Calculated properties

wurtzite FH$_{4}$N, at 12 GPa by DFT (r2SCAN) -> volume 7 Å3/atom [experiment: FH4N (P63mc) at ambient pressure: volume = 10.17 Å³/atom (diffraction)]